DFT results

PET-MAD-S 1.6 (machine-learned potential) gives cesium hexachloroniobate(V) (CsNbCl$_6$) (R$\bar{3}$m, no. 166) a mean atomic volume of 32.0 Å^3/atom.

HISS gives ordered Sn$_{0.5}$Ge$_{0.5}$Se$_2$ (P$\bar{4}$2c, no. 112) a mean atomic volume of 29.0 Å^3/atom.

r²SCAN+SOC gives AuCa$_3$Sn$_2$ (P4/mmm, no. 123) a mean atomic volume of 26.4 Å^3/atom.

AM05 gives ThCr2Si2-type Co$_2$LaP$_2$ a mean atomic volume of 15.4 Å^3/atom.

PET-OMat-S (machine-learned potential) predicts that InSnSb (F-43m) has a mean atomic volume of 31.6 Å^3/atom.

PET-OMAD-S (machine-learned potential) predicts that InIr$_2$Sc$_3$ (P4/mmm, no. 123) has a mean atomic volume of 18.1 Å^3/atom.

PBEsol gives ordered LaCo$_2$Sb$_{0.5}$As$_{1.5}$ (Amm2, no. 38) a mean atomic volume of 17.4 Å^3/atom.

MACE-MPA-0 (machine-learned potential) gives C$_4$LaY (Cmmm, no. 65) a mean atomic volume of 15.7 Å^3/atom.

PBEsol predicts that ordered Al$_{0.5}$In$_{0.5}$P$_{0.75}$As$_{0.25}$ (P3m1, no. 156) has a mean atomic volume of 23.4 Å^3/atom.

HISS gives ordered CuIn$_{0.5}$Al$_{0.5}$Se$_{1.5}$S$_{0.5}$ (P1, no. 1) a mean atomic volume of 22.2 Å^3/atom.

WC predicts that Hf$_4$PSi (I422, no. 97) has a mean atomic volume of 17.8 Å^3/atom.

vdW-DF3-opt2 gives SrZn2AlGe (Fmm2) a mean atomic volume of 20.1 Å^3/atom.

LDA predicts that AsB$_3$InSb$_3$ (P3m1, no. 156) has a mean atomic volume of 19.5 Å^3/atom.

HISS predicts that lutetium pyrogermanate (Lu$_2$Ge$_2$O$_7$) (C2/m, no. 12) has a mean atomic volume of 13.5 Å^3/atom. Experiment gives Lu2Ge2O7 (P41212) a volume of 12.57 Å³/atom (diffraction).

r2SCAN predicts that zinc cyanamide (ZnCN$_2$) (C2/m, no. 12) has a mean atomic volume of 10.6 Å^3/atom. In experiments on ZnCN2 (I-42d), the volume is 13.16 Å³/atom (293 K, diffraction).

HSE06 predicts that Cu$_3$Mg$_2$Sc$_2$Zn (P$\bar{4}$m2, no. 115) has a mean atomic volume of 16.8 Å^3/atom.

PET-OMat-S (machine-learned potential) predicts that TiAg2 (Cmmm) has a mean atomic volume of 17.7 Å^3/atom.

PET-OMat-S (machine-learned potential) predicts that Ag$_3$AlGa$_2$S$_6$ (P31m, no. 157) has a mean atomic volume of 19.3 Å^3/atom.

PBEsol predicts that CTaZr (P2$_1$/m, no. 11) has a mean atomic volume of 15.0 Å^3/atom.

PBEsol predicts that ordered Mg$_{0.75}$Hg$_{0.25}$S (P$\bar{4}$3m, no. 215) (at 4 GPa) has a mean atomic volume of 21.8 Å^3/atom.

r2SCAN predicts that Ba$_2$O$_6$PbPt$_2$Sr (Cm, no. 8) (-0.8% biaxial strain in the (010) plane) has a mean atomic volume of 16.4 Å^3/atom.

r2SCAN predicts that AgCu2SbTe4 (I-42m) (at 2 GPa) has a mean atomic volume of 28.5 Å^3/atom.

HSE06 gives ordered Cs$_{0.5}$Rb$_{0.5}$VN$_2$ (F$\bar{4}$3m, no. 216) a mean atomic volume of 17.5 Å^3/atom.

PBEsol gives Ga$_2$STe$_2$ (Imm2, no. 44) (at 6 GPa) a mean atomic volume of 24.1 Å^3/atom.

OFR2 predicts that GaGeRu (F$\bar{4}$3m, no. 216) has a mean atomic volume of 16.5 Å^3/atom.

r²SCAN+SOC predicts that La5YAu4Hg2 (I4mm) has a mean atomic volume of 26.9 Å^3/atom.

r2SCAN gives ordered Sc$_{0.5}$Al$_{0.5}$N (I4$_1$/amd, no. 141) (at 8 GPa) a mean atomic volume of 9.7 Å^3/atom.

GFN1-xTB (tight binding) predicts that O$_5$Ti$_4$ (I4/m, no. 87) has a mean atomic volume of 10.0 Å^3/atom.

r²SCAN+SOC gives GaAl4PSb4 (R3m) (+2% biaxial strain in the (0001) plane) a mean atomic volume of 28.3 Å^3/atom.

HSE06 gives Co$_6$GeSi$_2$Zn$_3$ (Cmmm, no. 65) a mean atomic volume of 11.0 Å^3/atom.

HSE06 predicts that Pt4NbV3 (I4/mmm) has a mean atomic volume of 14.4 Å^3/atom.

LDA predicts that PdV (Pm-3m) has a mean atomic volume of 13.9 Å^3/atom.